Simulation summary

Q: What does PET-OMat-S+D3(BJ) (machine-learned potential) give for K$_{2}$Li$_{2}$SnTe$_{4}$ in C222 (remark: without LO-TO splitting)?
A: The highest zone-center phonon frequency is 345 cm-1.

Task: estimate the r²SCAN result for La2Pd2O5 in P42/m (+1.5% shear strain between [001] and [110]).
Answer: static dielectric constant 17.6

Q: What does MEAM (force field) give for iron palladium in I4$_{1}$/amd ((001) plane strained biaxially by +0.5%)?
A: The energy relative to the unstrained cell is 0.286 meV/atom and the mean in-plane stress, positive in tension is 0.673 GPa.

Task: estimate the LDA result for chalcopyrite copper indium diselenide.
Answer: volume 23.7 Å³/atom
In experiments on it, the volume is 24.30 Å³/atom (293 K, diffraction).

Q: What does PET-OMAD-S (machine-learned potential) give for VW in Fd$\bar{3}$m?
A: The volume is 14.4 Å³/atom.

Task: estimate the MACE-MPA-0 (machine-learned potential) result for ZrSnO$_{4}$ in Cmmm.
Answer: volume 13.0 Å³/atom

Task: estimate the EAM (force field) result for Ta$_{2}$Mo in Cmcm (remark: without LO-TO splitting).
Answer: highest zone-center phonon frequency 219 cm-1

Q: What does r²SCAN+rVV10 give for HgSiSbH in P3m1 (remark: doubtful)?
A: The hole mass (harmonic mean over directions) is 0.265 m_e.